nickel (Ni) (space group R-3m), under +1.6% of biaxial strain in the (111) plane | PBEsol | average DOS within approximately ±0.4 eV of the Fermi level: 1.589 states/eV per atom | spin polarisation of the electronic states near the Fermi level: -70.22 % | max. atomic spin moment m_s: 0.660 μ_B; vs observed: unstrained Ni (Fm-3m): ordered moment = 0.62 μB (for Ni, neutron scattering)
In5PSb4 (space group R3m) | PBEsol+D3(BJ) (remark: doubtful) | average DOS within approximately ±0.4 eV of the Fermi level: 0.056 states/eV per atom
PdPt3Co4 (space group Pmmm), Al_Pt center (site 3 of 3), 8.33% Al | PBEsol | average DOS within approximately ±0.4 eV of the Fermi level: 1.203 states/eV per atom | spin polarisation of the electronic states near the Fermi level: -60.81 % | net spin magnetic moment per cell: 33.52 μ_B | max. atomic spin moment m_s: 1.800 μ_B
NiCoSi4 (space group R-3m) | AM05 | average DOS within approximately ±0.4 eV of the Fermi level: 0.187 states/eV per atom
Al4CuTi (space group P4/nmm), Ta_Ti center, 1 in 4 | LDA | average DOS within approximately ±0.4 eV of the Fermi level: 0.666 states/eV per atom
Ta2HfC3 (space group P2/m) | LAK | average DOS within approximately ±0.4 eV of the Fermi level: 0.258 states/eV per atom
SnAgSc (space group P31m), Al_Sn center (next to 6 Ag and 3 Sc), 1 in 9 | PBEsol | average DOS within approximately ±0.4 eV of the Fermi level: 0.347 states/eV per atom
Cu3Co7 (space group Amm2), Ni_Co center (site 6 of 7), 7.14% Ni | PBEsol | average DOS within approximately ±0.4 eV of the Fermi level: 0.919 states/eV per atom | spin polarisation of the electronic states near the Fermi level: -58.33 % | net spin magnetic moment per cell: 21.18 μ_B | max. atomic spin moment m_s: 1.656 μ_B
TaWS2Se2 (space group P-6m2) | r2SCAN+D3(BJ) (remark: doubtful) | average DOS within approximately ±0.4 eV of the Fermi level: 0.363 states/eV per atom
VHf3Se8 (space group C2/m) | PBE+D3(BJ) (remark: doubtful) | average DOS within approximately ±0.4 eV of the Fermi level: 0.452 states/eV per atom
Rh (space group Fm-3m) | PBEsol | average DOS within approximately ±0.4 eV of the Fermi level: 1.348 states/eV per atom | direction-averaged ω_p: 10.22 eV | orientation-averaged ρλ product: 3.223 10⁻¹⁶ Ω m²; vs observed: plasma energy = 4.16 eV (from infrared Drude fit, optical); Rh (Fm-3m): product of resistivity and mean free path = 4.5 10⁻¹⁶ Ω m² (film, by Fuchs' model, Fuchs-Sondheimer fit of resistivity against thickness)
Cu3Ni4Co3 (space group P3m1), Pd_Ni center (site 3 of 4), 8.33% Pd | PBEsol | average DOS within approximately ±0.4 eV of the Fermi level: 0.952 states/eV per atom | spin polarisation of the electronic states near the Fermi level: -46.91 % | net spin magnetic moment per cell: 20.01 μ_B | max. atomic spin moment m_s: 1.738 μ_B